First-principles data

DFT-PBEsol gives ordered In0.4Al0.6As0.6Sb0.4 (Imm2, no. 44) an average volume per atom of 27.3 Å^3/atom.
PET-OMAD-S (machine-learned potential) gives beta-brass (ZnCu) an average volume per atom of 12.3 Å^3/atom. Experimentally, it has a volume of 12.77 Å³/atom (diffraction).
PET-OMat-S (machine-learned potential) predicts that PdTiGe (Pnma, no. 62) (at 20 GPa) has an average volume per atom of 14.2 Å^3/atom. When PdTiGe (P-62m) at ambient pressure is measured, the volume is 15.52 Å³/atom (293 K, diffraction).
HSE03 predicts that Heusler SnCuNi2 has an average volume per atom of 13.0 Å^3/atom. Measurements on it find a volume of 13.05 Å³/atom (diffraction).
PET-OMAD-S (machine-learned potential) gives ordered Hg0.8Zn0.2Se0.2Te0.8 (I-4m2, no. 119) (-2% biaxial strain in the (001) plane) an average volume per atom of 31.7 Å^3/atom.
PET-MAD-S 1.6 (machine-learned potential) gives CdHg2Zn3Se6 (Pmm2) an average volume per atom of 25.9 Å^3/atom.
hybrid DFT (HSE06) predicts that Ta2MgBa3O9 (P-3m1, no. 164) (at 6 GPa) has an average volume per atom of 13.1 Å^3/atom. Experiment gives Ta2MgBa3O9 (P-3m1) at ambient pressure a volume of 13.65 Å³/atom (diffraction).
DFT-PBEsol predicts that Ni3CoSrO8 (R-3m, no. 166) has an average volume per atom of 12.1 Å^3/atom.